DFT results

SevenNet-l3i5 (machine-learned potential) run on tetragonal Al3NP2 (I-4m2, no. 119) finished: compression modulus = 92 GPa
DFT-LDA run on 8H-ZnS (P63mc, no. 186), -3% equibiaxial strain in (0001) finished: mean atomic volume = 18.2 Å3/atom [expt.: unstrained ZnS (8-layer polytype, P63mc): volume 19.71 Å³/atom (diffraction)]
DFT-LDA run on IrTe2 (P-3m1) (remark: doubtful: it includes the strain energy of another functional's geometry) finished: E_form = -0.13 eV/atom
mBJ run on rhombohedral MgZnO2 (magnesium zinc oxide) (R-3m, no. 166), (0001) biaxial strain, ε∥ = +2%, ε⊥ = 0 (remark: doubtful) finished: reciprocal of the direction-averaged inverse hole effective mass = 1.528 mₑ
PBE+D3(BJ) run on 3R-MoS2 (R3m, no. 160), +1.2% [11-20] uniaxial strain (remark: without LO-TO splitting) finished: maximum zone-center phonon frequency (no LO-TO splitting) = 461 1/cm [expt.: unstrained MoS2 (P63/mmc): highest zone-centre phonon 470 cm⁻¹ (300 K, infrared reflectivity)]
MACE-MPA-0 (machine-learned potential) run on cubic intermetallic Ru3Al (Fm-3m, no. 225), using the Cu3Al cell parameters finished: lowest optical-branch frequency at the BZ center (negative for an imaginary mode) = 206.1 1/cm
DFT (r2SCAN) run on orthorhombic TaTi3Si4 (tantalum titanium silicide) (Pmmm, no. 47), under an applied pressure of 1.5 GPa finished: mean atomic volume = 14.6 Å3/atom
DFT (PBE) run on monoclinic HfZrSe4 (hafnium zirconium selenide) (P21/m, no. 11), -3% [100] uniaxial strain, lateral dimensions fixed finished: me* = 0.33 mₑ
PBE+D4 run on zincblende HgO finished: relative total energy (Pnma phase taken as zero) = 116.0 meV per atom
r2SCAN+SOC run on trigonal TaSiC2 (P3m1, no. 156), +1% equibiaxial strain in (0001) (remark: doubtful) finished: density of states within about 0.4 eV of the Fermi energy = 0.172 states/eV per atom
DFT-LDA run on trigonal Hg3SSeTe (P3m1, no. 156) finished: mean atomic volume = 28.8 Å3/atom
LAK run on rhombohedral GeSb2Te4 (R-3m, no. 166) finished: theoretical VBM–CBM gap = 0.00 eV
DFT (r2SCAN) run on tetragonal Pb2ZrTiO6 (lead zirconium titanium oxide) (P4mm, no. 99) finished: cell parameter a = 4.011 Å, crystallographic density Dx = 7.893 g/cm3, average nearest-neighbor distance = 2.070 Å
DFT (r2SCAN) run on monoclinic TaNb2VO10 (tantalum niobium vanadium oxide) (Pm, no. 6), -1% [010] uniaxial strain finished: longest V bond length in the first coordination shell = 2.032 Å, average transverse strain = 0.308 %
HSE03 run on tetragonal NbO2 (niobium oxide) (I41/a, no. 88) finished: theoretical direct band gap = 1.183 eV
DFT (PBEsol) run on cubic CsNaMnH6 (cesium sodium manganese hydride) (F-43m, no. 216) (remark: without LO-TO splitting) finished: maximum zone-center phonon frequency (no LO-TO splitting) = 1699 1/cm